DFT results

- rhombohedral O12Sc6Ta in R-3: DFT-PBEsol mean atomic volume 11.3 Å³ per atom
- Heusler GaRu2Ti in Fm-3m: hybrid DFT (HSE06) mean density of states in a window of roughly ±0.2 eV centred on EF 0.642 states/eV per atom, ⟨vF⟩ 4.197 10⁵ m/s
- tetragonal CoNi2Pt in I-4m2: EAM (force field) G_VRH 62.82 GPa, polycrystalline Young's modulus (Hill) 170.7 GPa, elastic modulus C11 243.0 GPa, elastic modulus C12 178.1 GPa, elastic modulus C13 179.2 GPa, elastic modulus C33 251.1 GPa
- phi-AgIn2 in I4/mcm, +0.75% uniaxial strain parallel to [001]: DFT (LDA) mean atomic volume 21.0 Å³ per atom; vs measured: unstrained AgIn2 (I4/mcm): volume = 22.17 Å³/atom (diffraction)